Calculated properties

1. Pb₂Zr₂N₃F₃ (Pmmm, No. 47): PET-MAD-S 1.6 (machine-learned potential) lowest optical phonon frequency at Γ (imaginary shown as negative) -188.3 cm^-1
2. Ca₂CuO₂Cl₂ (I4/mmm, No. 139): LDA E_f -2.46 eV atom⁻¹
3. CuZn2GaS4 (I-42m): PET-MAD-S 1.6+D3(BJ) (machine-learned potential) cell volume per atom 18.8 Å^3/atom [measured: volume 19.03 Å³/atom (299 K, diffraction)]
4. Cu₂Sc₂S₃Se (C2, No. 5), at 1.5 GPa: PBEsol unit cell dimension a 12.42 Å, unit-cell edge length b 5.479 Å, unit-cell edge length c 5.287 Å, ρ 3.950 g/cc, average nearest-neighbour interatomic distance 2.323 Å, distance from scandium to the closest atom in its first coordination shell 2.424 Å
5. Ni₁₀Zn₃Si₃ (Amm2, No. 38), (010)-plane biaxial strain: +1.5%, cell clamped out of plane: MACE-MPA-0 (machine-learned potential) energy relative to the unstrained structure 5.226 meV per atom, half-trace of the in-plane stress tensor (compression negative) 4.703 GPa
6. Mo₂SSe₃ (P3m1, No. 156): GFN1-xTB (tight binding) (remark: doubtful: it relaxed to a cell whose proportions differ from the given one's by over 8%) cell volume per atom 19.6 Å^3/atom
7. In3PAs2 (C2221): PET-MAD-S 1.6 (machine-learned potential) energy relative to the ordered I4̄m2 structure -2.238 meV per atom
8. Tl₆AsSbO₆ (Cm, No. 8), at 1 GPa: PBE unit cell dimension a 7.565 Å, unit-cell edge length b 8.841 Å, unit-cell edge length c 9.409 Å, ρ 8.111 g/cc, average nearest-neighbour interatomic distance 2.190 Å, distance from oxygen to the closest atom in its first coordination shell 1.799 Å
9. Sb₃In₂ (P3̄m1, No. 164): PET-OMAD-S (machine-learned potential) (remark: doubtful: it relaxed to a cell whose proportions differ from the given one's by over 8%) E_f 0.06 eV atom⁻¹
10. Pd₂Ir₂GeSi (P6̄m2, No. 187): r2SCAN cell volume per atom 14.1 Å^3/atom
11. Sn₂GeSeTe₂ (P3̄m1, No. 164): optB88-vdW incompressibility 43 GPa
12. KSrZrNbO6 (F-43m): LAK E_f -3.28 eV atom⁻¹
13. LiBa₂ReO₆ (Fm3̄m, No. 225), keeping the LiSr₂ReO₆ lattice: r2SCAN incompressibility 153 GPa
14. BaCrSb₂ (I4/mmm, No. 139): PBEsol cell volume per atom 28.6 Å^3/atom
15. S (P3₁21, No. 152): PET-OMAD-S (machine-learned potential) (remark: doubtful: it includes the strain energy of another functional's geometry) ΔE relative to Pm3̄m -397.8 meV per atom
16. Sn₃SSe₂ (P3̄m1, No. 164): PBE E_f -0.42 eV atom⁻¹